With r2SCAN+SOC, we obtain for tetragonal ordered NbW0.2Mo0.8(1 0 1) (space group P4/mmm) (slab thickness = 12.5 Å) an E_vac − E_F of 3.6 eV.
With HSE06, we obtain for trigonal Br6 Cs1 Sb1 Sr1 (space group P312) a computed largest E_g near the Fermi energy of 3.908 eV and a computed energy separation between the highest filled and lowest empty states of 3.908 eV.
Calculations on Co2PdAl3 (space group P4/mmm) with PBEsol yield a N(E) within ~0.4 eV of E_F of 0.441 states/eV per atom.
With r²SCAN, we obtain for Sn substituting for Sb in Al4As3Sb (space group I-42m) (1 in 4) a length of lattice vector a of 5.782 Å, a c-axis lattice parameter of 11.70 Å, an average of the 4 shortest interatomic distances from the doping site of 2.649 Å and a relative change in volume per atom of 0.188 %.
Calculations on rhombohedral Cd4 Se2 Te3 Zn1 (space group R3m) with PBEsol (remark: without LO-TO splitting) yield a highest-frequency Γ mode without LO–TO splitting of 216 cm-1.
With HSE06, we obtain for a germanium substitutional on indium (Ge_{In}) in tetragonal Au2 In1 Zn2 (space group I4/mmm) (1 of 5 replaced) a N(E) within ~0.4 eV of E_F of 0.259 states/eV per atom.
With OFR2, we obtain for an antimony substitutional on nickel (Sb_{Ni}) in L12 Ni3Ge (16.7% Sb doping) a N(E) within ~0.4 eV of E_F of 0.617 states/eV per atom.
Calculations on an iron substitutional on nickel (Fe_{Ni}) (next to 6 Co, 4 Cr and 2 Ni) in orthorhombic Co3 Cr2 Ni3 (space group Pmmm) (1 of 12 replaced) with r2SCAN+rVV10 yield a N(E) within ~0.4 eV of E_F of 1.178 states/eV per atom, a spin polarisation in the vicinity of the Fermi level of 23.98 %, a net μ_spin per cell of 35.65 Bohr magnetons and a max. atomic spin moment m_s of 2.805 Bohr magnetons.
With HSEsol, we obtain for orthorhombic Mg1 Ni1 O3(1 0 0) (space group Pnma) (slab thickness = 7.7 Å) a computed energy band gap of 1.1 eV.
Calculations on tetragonal Ca1 Ge6 Mn4(0 0 1) (space group I-42m) (slab thickness = 4.4 Å) with PBEsol+DMFT yield a computed energy band gap of 0.0 eV.
Calculations on hexagonal ordered Mg0.5Zn0.5O (space group P-6m2) with PBEsol yield a harmonic mean of the directional hole effective masses of 1.004 m_e.
With r2SCAN+rVV10, we obtain for a neutral yttrium-on-indium antisite (Y_{In}) in rhombohedral In1 Pd4 Sc2 Y1 (space group R-3m) (32 atoms per supercell, pure elements as reference) (remark: doubtful: it includes the strain energy of another functional's geometry) a defect formation enthalpy ΔH_f of 0.1 eV.
Calculations on a neutral Sc vacancy (3-fold site) in Sc3Si (space group Pnma) (32-atom cell) with HSEsol yield a N(E) within ~0.4 eV of E_F of 0.778 states/eV per atom.
With PBEsol, we obtain for a neutral Sc vacancy (site 2 of 2) in Sc2S3 (space group C2/c) (30-atom cell) (remark: doubtful: the moment doesn't fit the electron count, so bands are partly filled on this k-mesh) a net μ_spin per cell of 2.438 Bohr magnetons and a max. atomic spin moment m_s of 0.319 Bohr magnetons.
Calculations on the (11-20) surface of MgCuP (space group P63mc) (5.9 Å film) with HSE06 yield an average nearest-neighbor distance of 2.397 Å, a geometric slab thickness excluding atomic radii of 5.333 Å and a shortest nearest-neighbor distance of 2.235 Å.
Calculations on Er substituting for Sn (site 1 of 3) in Sn3Si5 (space group Pm) (1 in 12) with HISS (remark: doubtful) yield a net μ_spin per cell of 2.75 Bohr magnetons and a max. atomic spin moment m_s of 2.975 Bohr magnetons.
Calculations on Zr substituting for W (site 1 of 2) in TiTaW2Co12 (space group Amm2) (1 in 4) with r²SCAN yield a length of lattice vector a of 5.061 Å, a b of 7.159 Å, a c-axis lattice parameter of 10.12 Å, an average of the 12 shortest interatomic distances from the doping site of 2.586 Å and a relative change in volume per atom of 1.295 %.
With PBEsol, we obtain for La2CeIn2 (space group Immm) a spin polarisation in the vicinity of the Fermi level of 45.98 % and a max. atomic spin moment m_s of 0.737 Bohr magnetons.
Calculations on triclinic C1 In5 N5 Sc1 (space group P1) (far configuration) with OFR2 (remark: doubtful: the moment doesn't fit the electron count, so bands are partly filled on this k-mesh) yield a net μ_spin per cell of 1.869 Bohr magnetons and a max. atomic spin moment m_s of 0.446 Bohr magnetons.
Calculations on a sodium substitutional on magnesium (Na_{Mg}) in geikielite (magnesium titanate) (space group R-3) (1 of 8 replaced) with r²SCAN yield a net μ_spin per cell of 1 Bohr magnetons and a max. atomic spin moment m_s of 0.108 Bohr magnetons.
With PBEsol, we obtain for Ag4Co3IrTe8 (space group R-3m) a K_0 of 65 GPa.
Calculations on tetragonal Pt1 Rh1 W1(1 1 0) (space group I4mm) (slab thickness = 9.7 Å) with r²SCAN yield an average nearest-neighbor distance of 2.627 Å, a geometric slab thickness excluding atomic radii of 7.809 Å and a shortest nearest-neighbor distance of 2.541 Å.
With HSE06, we obtain for an antimony substitutional on phosphorus (Sb_{P}) (site 3 of 3) in monoclinic Al4 As3 Ga2 P3 (space group Cm) (1 of 6 replaced) a computed largest E_g near the Fermi energy of 1.839 eV and a computed energy separation between the highest filled and lowest empty states of 1.839 eV.
Calculations on a gallium substitutional on silicon (Ga_{Si}) in trigonal Al3 Fe1 Si2 Ti3 (space group P31m) (1 of 6 replaced) with HSE06 (remark: doubtful: the cell isn't fully relaxed) yield a substitution energy E_sub of 0.2 eV.
Calculations on monoclinic Al4 Cu1 Ni2 (space group C2/m) with optPBE-vdW (remark: doubtful) yield a ΔE_f of -0.4 eV/atom.
With PBEsol, we obtain for orthorhombic Ag2 Au1 Cu3 In4 Sn2 (space group Fmm2) a ΔE_f of 0.0 eV/atom.
With r²SCAN, we obtain for a strontium substitutional on europium (Sr_{Eu}) in cubic Eu1 Ge1 Pt1 (space group P2_13) (1 of 8 replaced) a substitution energy E_sub of 0.1 eV.
Calculations on a neutral P-on-Ta antisite in TaNb5As2P4 (space group P1) (48-atom cell, from the pure elements) with SevenNet-0+D3(BJ) (machine-learned potential) yield a defect formation enthalpy ΔH_f of 2.7 eV.
With r²SCAN, we obtain for the (001) surface of Hf2Ta2C3 (space group C2/m) (10.6 Å film) a specific surface energy of 2.5 J m⁻².
With AM05, we obtain for trigonal Mg1 S1 Se2 Zn2(11-20) (space group P3m1) (slab thickness = 8.0 Å) an ionization potential (IP) of 5.8 eV.
As measured, TeO2 (P41212) has an optical gap of 3.69 eV (from a Tauc plot for an indirect gap, at room temperature, by diffuse reflectance, on a powder). With mTASK, we obtain for paratellurite (tellurium dioxide) a computed largest E_g near the Fermi energy of 4.159 eV and a computed energy separation between the highest filled and lowest empty states of 4.159 eV.
Calculations on a neutral niobium self-interstitial (Nb_{i}) in orthorhombic Mo2 Nb1 Re1 S8 (space group Imm2) (24 atoms per supercell, pure elements as reference) with vdW-DF-cx (remark: doubtful: it includes the strain energy of another functional's geometry) yield a defect formation enthalpy ΔH_f of 0.4 eV.